Calculated properties

PBE0@PBE gives tetragonal AlTaO$_{4}$ (space group I-4m2) (-1% (001) biaxial strain) a computed smallest direct gap of 5.007 eV.
DFT (PBEsol) gives orthorhombic BaPb (space group Cmcm) a DOS near E$_{F}$ (about ±0.2 eV) of 0.438 states/eV per atom.
PET-OMat-S (machine-learned potential) gives tetragonal TaMnC (space group I-4m2) (remark: not the ground state) a polycrystalline shear modulus in the Voigt-Reuss-Hill approximation of 63.78 GPa, an E$_{Hill}$ of 157.7 GPa, a c$_{11}$ of 343.3 GPa, a c$_{12}$ of 108.3 GPa, a c$_{13}$ of 23.45 GPa and a c$_{33}$ of 98.02 GPa.
optB88-vdW gives 1T-PtSe$_{2}$ (-2% (0001) biaxial strain) (remark: doubtful: it relaxed to a cell whose proportions differ from the given one's by over 8%) a DOS near E$_{F}$ (about ±0.2 eV) of 0.084 states/eV per atom, an E$_{strain}$ of 7.521 meV per atom and an avg. in-plane stress (+ = tension) of -2.945 GPa.
AM05 predicts that hexagonal W$_{2}$Mn$_{3}$Si (space group P6$_{3}$/mmc) (uniaxially strained by -1.2% along [0001]) has a total magnetic moment per atom of 0.62 μB/atom.
LDA (VWN) predicts that trigonal GeInSb$_{3}$S$_{7}$ (space group P3m1) has a computed band gap E$_{g}$ of 0.48 eV.
DFT (PBE) predicts that tetragonal Ba$_{2}$SrSn$_{3}$O$_{9}$ (space group P4/mmm) has a D$_{calc}$ of 6.666 g/cm³, a mean distance to the closest neighbouring atom of 2.241 angstrom, a lattice parameter a of 4.153 angstrom, a unit cell dimension c of 12.46 angstrom and an average distance from the Sn site to its 6 nearest neighbors of 2.076 angstrom.
DFT (PBE) gives an isolated sheet of CdI$_{2}$ (ε$_{biax}$ = -1% in plane) an E$_{strain}$ of 1.264 meV per atom and an average in-plane stress σ$_{2D}$ (+ tensile, − compressive) of -0.343 N/m.
DFT (PBEsol) gives TiTaGe2Si2 (space group F222) an E$_{form}$ of -0.49 eV atom⁻¹.
SevenNet-l3i5 (machine-learned potential) gives rhombohedral Nb$_{4}$MoN$_{5}$ (space group R-3m) (external pressure of 10 GPa) a volume of 10.6 Å³ per atom.
PBE+U gives orthorhombic Fe$_{2}$Tl$_{2}$F$_{7}$ (space group Imma) a total magnetic moment per atom of 0.09 μB/atom.
SevenNet-l3i5 (machine-learned potential) gives Cd3CSe (space group Pmmm) a frequency of the lowest Γ-point optical mode (negative values denote imaginary frequencies) of -49.81 1/cm.
DFT-LDA predicts that tetragonal Sr$_{2}$RuNbO$_{6}$ (space group I4/m) has a DOS near E$_{F}$ (about ±0.2 eV) of 0.381 states/eV per atom, a DOS spin polarization near E$_{F}$ of -61.76 % and a highest spin moment of any atom of 0.753 μB.
DFT (PBEsol) gives rhombohedral ordered Zr$_{0.5}$Ti$_{0.5}$N (space group R-3m) (-1.5% (0001) biaxial strain) a computed band gap E$_{g}$ of 0.00 eV.
PET-OMat-S (machine-learned potential) predicts that a sheet of WMo3O12 (+2% uniaxial strain in its plane, at right angles to a shortest lattice vector) has an E$_{strain}$ of 4.107 meV per atom and a 2D uniaxial stress σ (positive in tension) of 3.665 N/m.
PBE+D3(BJ) predicts that MoSSe (space group P-3m1) has an E$_{form}$ of -0.83 eV atom⁻¹.
DFT (PBEsol) gives tetragonal KLaTi$_{2}$O$_{6}$ (space group P4/mmm) a computed smallest direct gap of 1.974 eV.
CHGNet 0.3.0 (machine-learned potential) predicts that orthorhombic ordered Sn$_{0.125}$Si$_{0.375}$Ge$_{0.5}$ (space group Amm2) (-2% (001) biaxial strain) has a frequency of the lowest Γ-point optical mode (negative values denote imaginary frequencies) of 30.23 1/cm.
DFT (PBEsol) predicts that MoAlB MAB phase (external pressure of 10 GPa) has a volume of 11.0 Å³ per atom. Experimentally, MoAlB (Cmcm) at ambient pressure has a volume of 11.61 Å³/atom (diffraction).
DFT (PBE) gives rhombohedral Cr$_{2}$CO (space group R-3m) (using the V$_{2}$CO cell parameters) a computed band gap E$_{g}$ of 0.00 eV.
DFT (PBEsol) predicts that trigonal Ga$_{6}$PAs$_{2}$Sb$_{3}$ (space group P3m1) has a computed band gap E$_{g}$ of 0.00 eV.
DFT (PBEsol) gives tetragonal ordered Ge$_{0.3}$Si$_{0.7}$ (space group I-4m2) a m$_{h}$* (harmonic average over directions) of 0.185 m0.
DFT (PBEsol) gives NiAs-type TiS a DOS near E$_{F}$ (about ±0.2 eV) of 0.618 states/eV per atom and an average Fermi velocity of 2.686 10⁵ m/s.
optB88-vdW predicts that SiGe (space group P63/mmc) has a Fermi-level density of states of 0.383 states/eV per atom, an average Fermi velocity of 11.19 10⁵ m/s, a polycrystalline shear modulus in the Voigt-Reuss-Hill approximation of 22.64 GPa and an E$_{Hill}$ of 60.28 GPa.